At the MACE-MPA-0 (machine-learned potential) level, Ta3WC4 [C2/m] shows a volume per atom of 11.0 Å³/atom.
At the SevenNet-0 (machine-learned potential) level, Ti2NiPtGe2 [P-4m2, No. 115] shows a volume per atom of 16.6 Å³/atom.
According to SevenNet-l3i5 (machine-learned potential), CoNiTe4 [C2/m] has a volume per atom of 23.3 Å³/atom.
According to MACE-MPA-0 (machine-learned potential), CdZn3Se2Te2 [Cm, No. 8] has a volume per atom of 28.3 Å³/atom.
At the PET-MAD-S 1.6 (machine-learned potential) level, MgZn2SSe2 [P3m1, No. 156] shows a volume per atom of 22.7 Å³/atom.
According to PBEsol, MnAl [Pmma] has a volume per atom of 12.8 Å³/atom.
According to r²SCAN, Mg2ZnCd2O5 [Cm] has a volume per atom of 13.5 Å³/atom.
According to PBEsol, BaAu2P4 [Fddd, No. 70] has a volume per atom of 21.9 Å³/atom. In experiments on it, the volume is 22.54 Å³/atom (293 K, diffraction).
At the PBEsol level, BaCrS2 [P4/nmm, No. 129] shows a volume per atom of 22.9 Å³/atom.
According to EAM (force field), AgCu2Al [Pmmn, No. 59] has a volume per atom of 14.7 Å³/atom.
At the PBEsol level, LiSrBi [P4/nmm, No. 129] shows a volume per atom of 28.5 Å³/atom.
According to PBEsol, Sc3Pd2Cu [P4/mmm] has a volume per atom of 17.2 Å³/atom.
At the HISS level, CaS2 (calcium disulfide) [Immm, No. 71] shows a volume per atom of 23.4 Å³/atom.
At the WC level, LaYO3 (lanthanum yttrium oxide) [R-3, No. 148] shows a volume per atom of 15.8 Å³/atom.
At the PET-OMat-S+D3(BJ) (machine-learned potential) level, Al6N2P3As [Cm, No. 8] shows a volume per atom of 16.6 Å³/atom.
According to rev-vdW-DF2, AlTe (aluminum monotelluride) [C2/m, No. 12] has a volume per atom of 31.4 Å³/atom.
At the PBEsol level, ordered Mg0.2Hg0.8Te [R3m, No. 160] shows a volume per atom of 34.3 Å³/atom.
According to PET-OMAD-S (machine-learned potential), CdBe2Se2S [Cc] has a volume per atom of 18.9 Å³/atom.
At the PET-OMat-S (machine-learned potential) level, Pt2CoPdNi12 [Fmm2, No. 42] shows a volume per atom of 11.8 Å³/atom.
At the PET-OMAD-S (machine-learned potential) level, Nb2MoAl2 [P-1] shows a volume per atom of 16.1 Å³/atom.
At the PET-OMat-S (machine-learned potential) level, Pd6Ag2B [Fm-3m, No. 225] shows a volume per atom of 15.1 Å³/atom.
At the r²SCAN level, Y2ZrRh3 [P-3m1, No. 164] shows a volume per atom of 19.2 Å³/atom.
According to PBEsol+D3(BJ), Sr2AsCl [R-3m, No. 166] has a volume per atom of 28.8 Å³/atom.
At the MACE-MPA-0+D3(BJ) (machine-learned potential) level, PbFCl-type zirconium oxysulfide shows a volume per atom of 13.6 Å³/atom. As measured, ZrOS (P213) has a volume of 15.40 Å³/atom (diffraction).